DFT results

Q: What does RPBE give for CaZn3O4 (#42) (I-4 ordered phase)?
A: The energy difference ΔE with respect to the I-42m ordered configuration is -0.001 meV/atom.

Q: What does SevenNet-l3i5 (machine-learned potential) give for CaCdF4 (#65) (remark: without LO-TO splitting)?
A: The highest phonon wavenumber at q = 0 (without LO–TO splitting) is 431 cm⁻¹.

Q: What does PBEsol give for Ti3WAl8 (#38)?
A: The density of states within about 0.4 eV of the Fermi energy is 0.527 states/eV per atom.

Q: What does PBE give for Y2GaInN4 (#8)?
A: The average Ga-site bond length (6 nearest neighbors) is 2.349 angstrom.

Task: estimate the r2SCAN result for CrTaC2 (#123).
Answer: C12 171.2 GPa, C13 107.9 GPa, C33 676.8 GPa, C44 161.1 GPa and maximum local spin moment 2.286 μB

Q: What does TPSS give for LiScCoH5 (#129) (remark: doubtful: the gap is so narrow that the bands may be inverted)?
A: The directionally averaged hole effective mass (harmonic mean) is 0.519 m₀.

Task: estimate the r2SCAN result for Be4TeSe3 (P-43m).
Answer: formation energy -0.79 eV/atom

Q: What does Stillinger-Weber (force field) give for CdZnS2 (#156) ((11-20) biaxial strain, ε = -3%) (remark: without LO-TO splitting)?
A: The highest phonon wavenumber at q = 0 (without LO–TO splitting) is 484 cm⁻¹.

Q: What does PBEsol give for Ni2Cu3Al3 (#99)?
A: The formation energy is -0.22 eV/atom.

Q: What does PBEsol give for Al4AsSb3 (#8) ((010) biaxial strain, ε = -1.5%)?
A: The unit-cell edge length a is 13.96 angstrom, the b-axis length is 4.325 angstrom, the cell parameter along the c axis is 7.291 angstrom, the volumetric mass density is 4.201 g/cm^3, the mean nearest-neighbour (NN) spacing is 2.549 angstrom and the shortest Al–neighbor distance in the first coordination shell is 2.451 angstrom.

Q: What does WC give for orthorhombic CaTiO3 (uniaxial strain ε = +0.5% along [001])?
A: The calculated minimum direct band gap is 2.390 eV.
Measurements on unstrained CaTiO3 (orthorhombic perovskite, Pnma) find a smallest direct gap of 3.5 eV (Gamma-Gamma, approximate).

Task: estimate the WC result for LaBiAl2O6 (#123) (remark: doubtful: it includes the strain energy of another functional's geometry).
Answer: formation energy -2.74 eV/atom

Task: estimate the r2SCAN result for Cr2SbTe2 (#194).
Answer: density of states within about 0.2 eV of the Fermi energy 0.291 states/eV per atom, spin polarization around the Fermi energy 41.42 % and maximum local spin moment 3.152 μB

Task: estimate the PBEsol result for PbHfO3 (#87).
Answer: formation energy -2.56 eV/atom

Q: What does SevenNet-l3i5 (machine-learned potential) give for PdCoNi6 (#166)?
A: The formation energy is 0.11 eV/atom.

Task: estimate the PBE result for PbCaHf2O6 (#121).
Answer: directionally averaged hole effective mass (harmonic mean) 1.435 m₀

Q: What does SevenNet-l3i5 (machine-learned potential) give for LuIn2GaO6 (#146) (remark: without LO-TO splitting)?
A: The highest phonon wavenumber at q = 0 (without LO–TO splitting) is 600 cm⁻¹.

Task: estimate the MACE-MPA-0 (machine-learned potential) result for Sr2HfZrO6 (#87).
Answer: cell volume per atom 14.2 Å^3/atom

Q: What does PET-OMat-S (machine-learned potential) give for HfMoN2 (#187)?
A: The Hill shear modulus is 124.2 GPa, the E_Hill is 325.5 GPa, the C11 is 437.9 GPa, the C12 is 185.6 GPa, the C13 is 208.8 GPa and the C33 is 505.9 GPa.

Task: estimate the HSE06@PBE result for cubic BaZrO3 (initial space group P4mm).
Answer: calculated energy band gap 5.05 eV
Experimentally, BaZrO3 (Pm-3m) has a band gap of 5.02 eV (powder, diffuse reflectance).

Task: estimate the PBEsol result for BaFe2O4 (P6322).
Answer: magnetic moment per atom 0.00 μ_B/atom

Task: estimate the PBE result for CoNi3Si4 (#146) ((0001) biaxial strain, ε = -2%).
Answer: cell volume per atom 11.0 Å^3/atom

Task: estimate the r2SCAN result for TaMo3S8 (#187).
Answer: density of states within about 0.4 eV of the Fermi energy 0.165 states/eV per atom

Q: What does PBEsol give for Li3CuB4C4 (#10) (uniaxial strain ε = +3% along [001]) (remark: doubtful: the k-points may have missed a band edge, or a crossing of bands)?
A: The calculated energy band gap is 0.28 eV.

Task: estimate the PBEsol result for Cs2HfI6 (#225) ((110) biaxial strain, ε = +2%).
Answer: volumetric mass density 5.084 g/cm^3, mean nearest-neighbour (NN) spacing 3.099 angstrom, shortest Hf–neighbor distance in the first coordination shell 2.830 angstrom, distance from hafnium to the furthest atom in its first coordination sphere 2.838 angstrom and lattice strain perpendicular to the (110) planes -1.016 %

Q: What does vdW-DF give for TiNbO4 (I-4m2) (+2.4% biaxial strain in the (001) plane, other dimensions held)?
A: The magnetic moment per atom is 0.11 μ_B/atom.

Q: What does PBE give for WMo2 (#164) (uniaxial strain ε = +3% along [0001])?
A: The cell volume per atom is 16.1 Å^3/atom.

Task: estimate the LDA result for CoNi4Si10 (#12) (+3% [010] uniaxial strain, lateral dimensions fixed).
Answer: density of states within about 0.4 eV of the Fermi energy 0.256 states/eV per atom

Q: What does LDA give for Ag2Cu3NiSn2 (#6)?
A: The calculated energy band gap is 0.00 eV.

Q: What does PBE give for chalcopyrite MgSiP2 ((001) biaxial strain, ε = +1.5%) (remark: doubtful)?
A: The one-third of the trace of the high-frequency dielectric tensor is 8.667 and the static refractive index n(0) averaged over directions is 2.944.
In the lab, unstrained MgSiP2 (I-42d) shows an electronic permittivity of 7.622 (single crystal, along c, ellipsometry).

Q: What does LDA give for Ce3Ga (#221) (at p = 1 GPa) (remark: without LO-TO splitting)?
A: The highest phonon wavenumber at q = 0 (without LO–TO splitting) is 150 cm⁻¹.

Task: estimate the PBE result for Sc3Fe2Ge3 (#63).
Answer: maximum local spin moment 0.000 μB